{"compound": "TiPb2S6", "space_group": "P-3m1", "method": "PBE0", "remark": "doubtful: the step to a band edge, which was taken from another method's bands, may not hold here", "calculated lowest direct bandgap [eV]": 1.807}
{"compound": "SrBaRhO₄", "space_group": "I4mm", "method": "DFT-PBEsol", "formation enthalpy [eV atom⁻¹]": -2.04}
{"compound": "tetragonal perovskite NaTaO₃", "method": "PET-OMAD-S+D3(BJ) (machine-learned potential)", "C44 [GPa]": 84.50, "VRH Poisson's ratio": 0.198, "vL (polycrystal) [km/s]": 6.453, "isotropic aggregate VS [km/s]": 3.961, "Debye temperature from elastic constants [K]": 573.9}
{"compound": "Zn₂GaAl₃O₈", "space_group": "Cm", "system": "uniaxial [010] strain of +2%", "method": "DFT-PBEsol", "average volume per atom [Å³/atom]": 10.1}
{"compound": "VMoGe₄", "space_group": "P2₁/m", "system": "uniaxial [100] strain of -2%", "method": "DFT-PBEsol", "lattice parameter a [Å]": 6.178, "cell length b [Å]": 3.424, "c [Å]": 8.559, "calculated density [g/cm³]": 8.024, "avg. NN distance rNN [Å]": 2.552, "distance from vanadium to the closest atom in its first coordination shell [Å]": 2.516}
{"compound": "NaCrSe₂", "space_group": "R-3m", "method": "MACE-MPA-0 (machine-learned potential)", "average volume per atom [Å³/atom]": 21.3, "experiment": "volume = 20.50 Å³/atom (300 K, diffraction)"}
{"compound": "CoPbH₃", "space_group": "Cmcm", "system": "biaxial ε∥ = +2.4%, (010) plane", "method": "rVV10", "remark": "doubtful", "distance from hydrogen to the closest atom in its first coordination shell [Å]": 0.903}
{"compound": "ZrNb₂N₃", "space_group": "Immm", "system": "biaxial ε∥ = -2.4%, (100) plane", "method": "PET-OMat-S (machine-learned potential)", "average volume per atom [Å³/atom]": 11.1}
{"compound": "MoP", "space_group": "F-43m", "method": "DFT-PBE", "density of states N(E) averaged over approximately EF ± 0.2 eV [states/eV per atom]": 0.888, "mean Fermi speed [10⁵ m/s]": 2.618, "near-EF spin polarization [%]": -37.25, "maximum site-projected spin moment [Bohr magnetons]": 0.919, "ΔE relative to the WC-type structure [meV atom⁻¹]": 905.1}
{"compound": "SnGeIn₄Te₈", "system": "atomically thin sheet", "method": "hybrid DFT (HSE06)", "remark": "doubtful: this k-mesh is coarse for a metal", "electron work function [eV]": 5.33}
{"compound": "EuNi₅As₃", "space_group": "Cmcm", "method": "PBE+U", "lattice parameter a [Å]": 3.755, "cell length b [Å]": 12.22, "c [Å]": 11.87, "experiment": "a = 3.738, b = 12.198, c = 11.824 Å (orthorhombic LaCo5P3-type, 300 K, single crystal XRD, on the paper's own axes)"}
{"compound": "In₂Ga₃P₄As", "space_group": "Imm2", "system": "biaxial ε∥ = -1.6%, (010) plane", "method": "revPBE", "CBM effective mass [m0]": 0.08}
{"compound": "orthorhombic MgGeN₂", "system": "biaxial ε∥ = -3%, (001) plane", "method": "DFT (LDA)", "maximum distance from N to its first-shell neighbors [Å]": 2.062, "out-of-plane strain ε⊥ for the (001) orientation [%]": 1.929}
{"compound": "NaCl-type InTe", "system": "biaxial ε∥ = -0.5%, (001) plane", "method": "DFT (LDA)", "calculated density [g/cm³]": 7.222, "avg. NN distance rNN [Å]": 3.024, "distance from tellurium to the closest atom in its first coordination shell [Å]": 3.024, "maximum distance from Te to its first-shell neighbors [Å]": 3.048, "out-of-plane strain ε⊥ for the (001) orientation [%]": 0.297, "experiment": "unstrained InTe (I4/mcm): density = 6.29 g/cm³ (298 K)"}
{"compound": "NiAs-type MnSe", "space_group": "P6₃/mmc", "system": "uniaxial [1-100] strain of -0.5%", "method": "PET-OMat-S (machine-learned potential)", "average volume per atom [Å³/atom]": 19.1, "experiment": "unstrained MnSe (P63mc): volume = 24.70 Å³/atom (diffraction)"}
{"compound": "WSeTe", "system": "atomically thin sheet", "method": "DFT (r2SCAN)", "remark": "doubtful", "electron affinity [eV]": 4.08}
{"compound": "Ca₂TaTiO₆", "space_group": "P4/mmm", "system": "at 2.5 GPa", "method": "DFT (LDA)", "lattice parameter a [Å]": 5.472, "c [Å]": 3.887, "calculated density [g/cm³]": 5.777, "avg. NN distance rNN [Å]": 2.091, "mean distance between the titanium site and the 6 closest atoms [Å]": 1.928}
{"compound": "CoCuAl₂", "space_group": "P4/mmm", "method": "SevenNet-0 (machine-learned potential)", "remark": "doubtful: it relaxed to a cell whose proportions differ from the given one's by over 8%", "polycrystalline shear modulus in the Voigt-Reuss-Hill approximation [GPa]": 36.86, "E_Hill [GPa]": 102.3, "C11 [GPa]": 216.9, "C12 [GPa]": 103.7, "C13 [GPa]": 138.0, "C33 [GPa]": 171.8}
{"compound": "4H-SiC", "space_group": "P63mc", "system": "-1% biaxial strain in the (0001) plane", "method": "DFT (LDA)", "CBM effective mass [m0]": 0.35, "experiment": "unstrained SiC (4H, P63mc): electron mass = 0.36 m_e (conductivity)"}
{"compound": "MoO₃", "system": "atomically thin sheet, under an in-plane biaxial strain of +0.75%", "method": "DFT-PBE", "electron affinity [eV]": 6.72}
{"compound": "Mn₂FeNi", "space_group": "P4/mmm", "system": "uniaxial [110] strain of -1.5%", "method": "DFT-PBE", "magnetic moment per atom [μB/atom]": 1.90}
{"compound": "Hf₂PtZn", "space_group": "P4mm", "method": "DFT-PBE", "density of states N(E) averaged over approximately EF ± 0.2 eV [states/eV per atom]": 0.593, "mean Fermi speed [10⁵ m/s]": 3.942}
{"compound": "BiRuTi2O6", "space_group": "R3", "method": "PET-OMat-S (machine-learned potential)", "polycrystalline shear modulus in the Voigt-Reuss-Hill approximation [GPa]": 49.52, "E_Hill [GPa]": 134.7, "C11 [GPa]": 236.5, "C12 [GPa]": 154.7, "C13 [GPa]": 123.2, "C33 [GPa]": 192.9}
{"compound": "TiSi₂C₃", "space_group": "P3m1", "method": "GLLB-SC", "CBM effective mass [m0]": 0.74}
{"compound": "AgBiV₂O₇", "space_group": "C2", "method": "DFT-PBEsol", "formation enthalpy [eV atom⁻¹]": -1.85}
{"compound": "MnS₂", "space_group": "Pnnm", "system": "uniaxial [100] strain of +1.5%", "method": "DFT-PBEsol", "magnetic moment per atom [μB/atom]": 0.00}
{"compound": "La3YO6", "space_group": "R-3", "system": "-1% biaxial strain in the (0001) plane", "method": "DFT (LDA)", "remark": "doubtful", "direction-averaged hole mass mh (harmonic mean) [m0]": 6.833}
{"compound": "Al2Ta3C5", "space_group": "C2/m", "method": "DFT-PBE", "density of states N(E) averaged over approximately EF ± 0.2 eV [states/eV per atom]": 0.184}
{"compound": "MgCd₂ZnTe₄", "space_group": "Cm", "system": "biaxial ε∥ = -1%, (001) plane", "method": "PET-OMAD-S (machine-learned potential)", "average volume per atom [Å³/atom]": 32.1}
{"compound": "Zn₂SSe", "space_group": "P3m1", "method": "DFT (r2SCAN)", "one-third of the trace of the high-frequency dielectric tensor": 5.885}
{"compound": "RhIr₃O₈", "space_group": "P2/m", "method": "HSE03", "calculated band gap Eg [eV]": 0.00}
{"compound": "PbSrHfSnO₆", "space_group": "Pmmm", "system": "at 9 GPa", "method": "DFT-PBE", "remark": "without LO-TO splitting", "highest Γ-point phonon frequency [cm-1]": 844}